First-principles data

Crystal  Space group  Case  observed  Theory  Remark  Result
monoclinic HfNbN<sub>2</sub>  C2/m, #12  -  -  PET-OMAD-S (machine-learned potential)  -  atomic volume 11.3 Å^3/atom
Hg<sub>6</sub>Si<sub>2</sub>O<sub>7</sub>  -  2D sheet  -  GGA-PBE  -  electron affinity (EA) 3.61 eV
orthorhombic Ga<sub>4</sub>P<sub>3</sub>N  Amm2, #38  -  -  GFN1-xTB (tight binding)  -  atomic volume 20.3 Å^3/atom
Ti<sub>2</sub>GeO<sub>2</sub>  -  2D sheet  -  GGA-PBEsol  doubtful  workfunction 5.29 eV
hexagonal dipotassium sulfide  P6<sub>3</sub>/mmc, #194  -  K2S (Fm-3m): volume 33.65 Å³/atom (diffraction)  GGA-PBEsol  -  atomic volume 27.4 Å^3/atom
Zr3WMo2N6  P3m1  at 15 GPa  -  r²SCAN  -  dilatation ΔV/V -4.594 %
V2InC  P63/mmc  +3% biaxial strain in the (0001) plane  -  vdW-DF  -  theoretical bandgap 0.00 eV
tetragonal Ba<sub>4</sub>PbSn<sub>5</sub>O<sub>15</sub>  P4/mmm, #123  +4.5% shear, axes [100] and [001]  -  DFT-LDA  -  m<sub>e</sub>* 0.21 m0
tetragonal FeCo<sub>2</sub>Ni  P4/mmm, #123  -  -  EAM (force field)  -  C44 104.9 GPa
Ti3MoN4  Cmmm  -  -  PET-OMat-S (machine-learned potential)  -  softest optical mode frequency at q = 0 (negative if unstable) -187.6 cm^-1
WNBr  -  2D sheet  -  r²SCAN  doubtful  workfunction 5.27 eV
WReSe4  P-6m2  -  -  PBE+D3(BJ)  -  DOS within ~0.2 eV of E<sub>F</sub> 0.549 states/eV per atom; spin polarization near E<sub>F</sub> 10.97 %
tetragonal tungstic oxide  P4/nmm, #129  -  volume 13.83 Å³/atom (diffraction)  r2SCAN+rVV10  -  atomic volume 13.9 Å^3/atom
B1 carborundum  -  under biaxial strain of +3% in the (001) plane, other dimensions fixed  unstrained SiC (6H, P63mc): band gap 3.02 eV  GGA-PBEsol  -  theoretical bandgap 0.00 eV
monoclinic BaPI  Cc, #9  (010) biaxial strain, ε = +0.8%  -  GGA-PBE  -  longest I bond length in the first coordination shell 2.633 angstrom; strain perpendicular to the (010) plane -0.960 %
FeCoW2O8  P2  +1% biaxial strain in the (001) plane  -  GGA-PBE  -  magnetic moment per atom 0.58 μB/atom